DFT (PBEsol) predicts that PdCo₂Fe₉ (P4/mmm, #123) has a bulk modulus B of 204 GPa.
SevenNet-0 (machine-learned potential) gives Co2PtNiN (P4/mmm) (at 10 GPa) a bulk modulus B of 282 GPa.
SevenNet-0 (machine-learned potential) gives Cu₃PtMg₄ (P4/mmm, #123) a bulk modulus B of 82 GPa.
DFT (PBEsol) predicts that MnScNS (P4/mmm, #123) has a bulk modulus B of 123 GPa.
MACE-MPA-0 (machine-learned potential) gives NiPt₂CoFe₂ (P4mm, #99) a bulk modulus B of 216 GPa.
PET-OMat-S (machine-learned potential) predicts that CuMg₃N (Pm-3m, #221) has a bulk modulus B of 73 GPa.
Experimentally, NiCe (Cmcm) has a bulk modulus of 25 GPa (295 K, powder X-ray diffraction under pressure). DFT (r2SCAN) predicts that NiCe (Pm-3m, #221) has a bulk modulus B of 87 GPa.
SevenNet-0 (machine-learned potential) gives Al₄Ni₃Rh (P4/mmm, #123) a bulk modulus B of 162 GPa.
hybrid DFT (HSE06) gives ZrHf₂N (Cmmm, #65) a bulk modulus B of 146 GPa.
DFT (PBEsol) gives Zn₂SbV₃O₈ (R-3m, #166) (remark: not the ground state) a bulk modulus B of 154 GPa.
DFT (r2SCAN) gives AlZn₂AgTe₄ (I-42m, #121) a bulk modulus B of 49 GPa.
PET-OMat-S (machine-learned potential) gives Sn3CdS4 (Pm-3m) (on the lattice of Sn3ZnS4) a bulk modulus B of 66 GPa.
DFT (r2SCAN) gives MoW₄Ge₃ (I4/mcm, #140) (lattice parameters set to Nb₄MoGe₃ values) a bulk modulus B of 164 GPa.
rVV10 predicts that Sr2Pb4I11Br (Pm) has a bulk modulus B of 16 GPa.
DFT (r2SCAN) gives RhTaBaO₆ (P312, #149) a bulk modulus B of 95 GPa.
DFT (r2SCAN) gives SnHgMg₂Se₄ (Pmm2, #25) a bulk modulus B of 60 GPa.
PET-OMat-S (machine-learned potential) gives PtCoRuV (Pmmm, #47) a bulk modulus B of 233 GPa.
PET-OMat-S (machine-learned potential) gives Fe₂NaSb₂ (I4/mmm, #139) a bulk modulus B of 32 GPa.
DFT (r2SCAN) predicts that Fe₄UC₄ (I4/m, #87) (remark: doubtful: the cell is unstable against strain in DFT) has a bulk modulus B of 203 GPa.
DFT (r2SCAN) gives ZrTi₃C₃ (Cmcm, #63) a bulk modulus B of 204 GPa.
PET-OMAD-S+D3(BJ) (machine-learned potential) predicts that Zn8SSe2Te5 (Pmm2) has a bulk modulus B of 60 GPa.
PET-OMAD-S (machine-learned potential) gives Pt7Al (Fm-3m) a bulk modulus B of 249 GPa.
PET-OMat-S (machine-learned potential) predicts that PdLi6 (R-3m) has a bulk modulus B of 23 GPa.
PET-OMat-S (machine-learned potential) predicts that MoMnP₂ (P6₃/mmc, #194) has a bulk modulus B of 167 GPa.
DFT (PBEsol) gives Al₁₀Cu₂NbTaTi₂ (I4/mmm, #139) a bulk modulus B of 121 GPa.
PET-OMat-S (machine-learned potential) predicts that NiCo4Pd (P3m1) has a bulk modulus B of 180 GPa.
DFT (PBEsol) gives HfMgTi2P2 (I4mm) a bulk modulus B of 131 GPa.
DFT (LDA) predicts that Zn₂PbO₃ (Immm, #71) has a bulk modulus B of 156 GPa.
DFT (PBEsol) gives InKCs₂F₄ (Cm, #8) a bulk modulus B of 18 GPa.
DFT (PBEsol) gives Zn₂Ni₄TiGe (Immm, #71) a bulk modulus B of 173 GPa.
SevenNet-0+D3(BJ) (machine-learned potential) gives Pd₂TiZrSi₂ (R3m, #160) a bulk modulus B of 153 GPa.
SevenNet-l3i5 (machine-learned potential) predicts that RuNiPt5Al (Pmm2) has a bulk modulus B of 255 GPa.